How well do first-principles methods describe α-Ge?

Volume: calculated: BLYP 25.7 Å³/atom; vdW-DF2 26.68 Å³/atom; DFT-PBE 23.97 Å³/atom; PBE+SOC 24.65 Å³/atom; OFR2 22.5 Å³/atom; AM05 22.96 Å³/atom; PBEsol+D3(BJ) 22.2 Å³/atom; DFT (LDA) 22.21 Å³/atom; hybrid DFT (HSE06) 22.94 Å³/atom; PET-OMat-S (machine-learned potential) 23.99 Å³/atom; r²SCAN, at 300 K with vibrations 22.98 Å³/atom; AFQMC on the volume (with the RPA's size correction) 22.46 Å³/atom; DFT-PBEsol 22.86 Å³/atom; DFT (r2SCAN) 22.87 Å³/atom | experiment: 22.64 Å³/atom (298 K, diffraction)
Electron mass: calculated: DFT (r2SCAN) 0.06 m_e; HSE06 with spin-orbit coupling where it matters, over all directions 0.12 m_e; HSE06 with spin-orbit coupling where it matters 0.12 m_e | experiment: 1.64 m_e (heavy electrons (larger of two masses)); 0.082 m_e (light electrons (smaller of two masses))
C44: calculated: DFT (r2SCAN) 67.13 GPa; rSCAN 66.56 GPa; revPBE+D3 61.4 GPa; PBE0 69.7 GPa; MACE-MPA-0 (machine-learned potential) 54.55 GPa; vdW-DF-cx 52.55 GPa; DFT-PBEsol 58.65 GPa; DFT-PBE 53.19 GPa; BEEF-vdW 53.7 GPa; DFT (LDA) 66.33 GPa; hybrid DFT (HSE06) 68.8 GPa; RPBE 48.7 GPa; WC 56.06 GPa; r²SCAN+rVV10 67.69 GPa | experiment: 67.1 GPa (at room temperature, by ultrasonic waves, on a single crystal); 67.7 GPa (diamond structure, 298 K)